Q: What does r2SCAN give for MoPt3 in No. 221?
A: The net spin moment is 0.53 Bohr magnetons per atom.

Q: What does PBEsol+U+SOC give for a sheet of NpO2F2 (neptunyl difluoride) (2L, parallel orientation, O eclipsing O)?
A: The net spin moment is 0.19 Bohr magnetons per atom.

Task: estimate the AM05 result for UBiTe in No. 129.
Answer: net spin moment 0.89 Bohr magnetons per atom
In the lab, UBiTe (P4/nmm) shows a saturation moment per atom of 0.7333 μB (single crystal, along c, 2 K, VSM magnetisation against field).

Task: estimate the HSE06 result for TiWSi2O8 in Pmm2 (2 + 2 superlattice).
Answer: net spin moment 0.00 Bohr magnetons per atom